Computed values

HSE06@PBE run on SrCa₂F₆(101̄0) [No. 164], 13.6 Å thick finished: ionisation energy = 8.88 eV
DFT-PBEsol run on MgFe2O3 [I4/mmm], (001) surface, 19.3 Å film finished: magnetic moment per atom = 1.33 μB/atom
DFT-HSE06 run on Sn2SSe [R-3m], (11-20) surface, 4.1 Å film finished: EA = 3.42 eV
DFT-PBEsol run on CaBi₂ [No. 63] finished: average volume per atom = 29.8 Å^3/atom; vs lab value: volume = 30.82 Å³/atom (diffraction)